Simulation summary

| compound | space group | case | theory | remark | result | observed |
|---|---|---|---|---|---|---|
| Pb6Se5Te | No. 164 | Bi_{Pb} (site 1 of 3), 1 in 18 | revTPSS | - | theoretical largest E_g near the Fermi energy 0.364 eV; theoretical occupied-unoccupied gap 0.000 eV | - |
| stannite Ag2CdS4Sn | - | Pb_{Sn}, 1 in 4 | HSE03+SOC | - | theoretical largest E_g near the Fermi energy 0.836 eV; theoretical occupied-unoccupied gap 0.836 eV | - |
| S2SeTe3Zn6 | No. 8 | - | optB86b-vdW | - | theoretical largest E_g near the Fermi energy 0.586 eV; theoretical occupied-unoccupied gap 0.586 eV | - |
| Mg2Cd2ZnTe5 (magnesium cadmium zinc telluride) | No. 119 | neutral Va_{Zn}, 50-atom cell | DFT-HSE06 | - | theoretical largest E_g near the Fermi energy 1.865 eV; theoretical occupied-unoccupied gap 0.000 eV; maximum atom-resolved spin moment 0.210 μ_B | - |
| chalcopyrite BCuSe2 | - | Ru_{Cu}, 1 in 8 | DD-r2SCANH | doubtful | theoretical largest E_g near the Fermi energy 0.330 eV; total spin moment per cell 1 μ_B; maximum atom-resolved spin moment 0.686 μ_B | - |
| GaAl3N4 (gallium aluminum nitride) | No. 115 | neutral Va_{Al} (site 1 of 2), 32-atom cell | DFT-HSE06 | - | theoretical largest E_g near the Fermi energy 2.701 eV; theoretical occupied-unoccupied gap 0.000 eV | Al0.75Ga0.25N (alloy, wurtzite, P63mc): band gap = 5.25 eV (film, 300 K, deep-UV photoluminescence) |
| La2ScAlO6 (lanthanum scandium aluminum oxide) | No. 14 | Lu_{Sc}, 1 in 4 | HISS | - | theoretical largest E_g near the Fermi energy 6.746 eV; theoretical occupied-unoccupied gap 6.746 eV | - |
| GaHKP | No. 156 | N_{P}, 1 in 9 | GW (G0W0@r2SCAN) | - | theoretical largest E_g near the Fermi energy 2.526 eV; theoretical occupied-unoccupied gap 2.526 eV | - |
| orthorhombic strontium stannate | No. 62 | In_{Sr}, 1 in 8 | DFT-HSE06 | - | theoretical largest E_g near the Fermi energy 2.917 eV; theoretical occupied-unoccupied gap 0.000 eV | undoped SrSnO3 (orthorhombic perovskite, Pnma): band gap = 4.27 eV (indirect) |
| RbZnP (rubidium zinc phosphide) | No. 187 | Ge_{P}, 1 in 12 | DFT-HSE06 | - | theoretical largest E_g near the Fermi energy 1.119 eV; theoretical occupied-unoccupied gap 0.000 eV | - |
| AlN | F-43m | Te substituting for Al, 1 in 27 | DFT-PBEsol | - | theoretical largest E_g near the Fermi energy 1.570 eV; theoretical occupied-unoccupied gap 0.000 eV | undoped AlN (zincblende, F-43m): band gap = 5.34 eV |
| MgNi4O8 (magnesium nickel oxide) | No. 166 | - | DFT-r2SCAN | - | theoretical largest E_g near the Fermi energy 0.277 eV; theoretical occupied-unoccupied gap 0.277 eV | - |